Computed values

* RuCo5Ni (Cm), uniaxially strained by +1.2% along [010]: GGA-PBE lattice parameter a 8.379 Å, b-axis length 2.559 Å, lattice parameter c 7.487 Å, ρ 9.439 g/cm3, average nearest-neighbor distance 2.487 Å, minimum first-shell coordination distance d_min of Ni 2.479 Å
* Ba2CoWO6 (Fm-3m): GGA-PBEsol lattice parameter a 8.021 Å, ρ 7.895 g/cm3, average nearest-neighbor distance 2.131 Å, minimum first-shell coordination distance d_min of Ba 2.837 Å, longest center-to-vertex distance in the Ba coordination polyhedron 2.837 Å; vs experimental value: a = 8.103 Å (diffraction)
* CuInSn (I4mm): PBE+D3(BJ) lattice parameter a 3.156 Å, lattice parameter c 12.27 Å, ρ 8.073 g/cm3, average nearest-neighbor distance 2.845 Å
* ZrV2H4 (I4_1/a): GGA-PBE lattice parameter a 5.454 Å, lattice parameter c 7.889 Å, ρ 5.580 g/cm3, average nearest-neighbor distance 1.836 Å, minimum first-shell coordination distance d_min of H 1.799 Å, longest center-to-vertex distance in the H coordination polyhedron 2.103 Å
* LiCoNiF6 (P4_2nm): PBE+U lattice parameter a 4.646 Å, lattice parameter c 9.189 Å
* InGa3PAs3 (Pm), uniaxially strained by -1.5% along [010]: GGA-PBEsol lattice parameter a 7.033 Å, b-axis length 3.973 Å, lattice parameter c 7.046 Å, ρ 5.197 g/cm3, average nearest-neighbor distance 2.430 Å, minimum first-shell coordination distance d_min of In 2.522 Å
* MgZn2O3 (Cm), (100) in-plane biaxial strain of +2.4%: r²SCAN lattice parameter a 11.52 Å, b-axis length 3.335 Å, lattice parameter c 7.826 Å, ρ 4.648 g/cm3, average nearest-neighbor distance 1.983 Å, minimum first-shell coordination distance d_min of Zn 1.981 Å
* Ti2MnFe (P4/mmm), +2.25% biaxial strain in the (001) plane: GGA-PBE lattice parameter a 3.034 Å, lattice parameter c 5.874 Å, ρ 6.342 g/cm3, average nearest-neighbor distance 2.599 Å, minimum first-shell coordination distance d_min of Fe 2.600 Å, longest center-to-vertex distance in the Fe coordination polyhedron 2.600 Å
* ordered Ta0.5Nb0.5C (P4/mmm), (110) in-plane biaxial strain of +1%: GGA-PBEsol lattice parameter a 3.158 Å, lattice parameter c 4.478 Å, ρ 11.08 g/cm3, average nearest-neighbor distance 2.217 Å, minimum first-shell coordination distance d_min of C 2.217 Å, longest center-to-vertex distance in the C coordination polyhedron 2.248 Å
* 1T-iron dichloride (P-3m1), (0001) in-plane biaxial strain of -3%: rev-vdW-DF2 lattice parameter a 3.368 Å, lattice parameter c 5.945 Å, ρ 3.603 g/cm3, average nearest-neighbor distance 2.428 Å, minimum first-shell coordination distance d_min of Cl 2.428 Å, longest center-to-vertex distance in the Cl coordination polyhedron 2.428 Å; vs experimental value: unstrained FeCl2 (hexagonal, R-3m): density = 3.16 g/cm³ (298 K)
* Li2TaNbO6 (R-3), at 2.5 GPa: GGA-PBE lattice parameter a 5.177 Å, lattice parameter c 13.79 Å, ρ 5.970 g/cm3, average nearest-neighbor distance 1.984 Å, minimum first-shell coordination distance d_min of O 1.983 Å, longest center-to-vertex distance in the O coordination polyhedron 1.994 Å
* ScNbSe4 (P-6m2), -1.2% biaxial strain in the (0001) plane: PBE+D3(BJ) lattice parameter a 3.414 Å, lattice parameter c 12.95 Å, ρ 5.766 g/cm3, average nearest-neighbor distance 2.637 Å, minimum first-shell coordination distance d_min of Sc 2.681 Å, longest center-to-vertex distance in the Sc coordination polyhedron 2.681 Å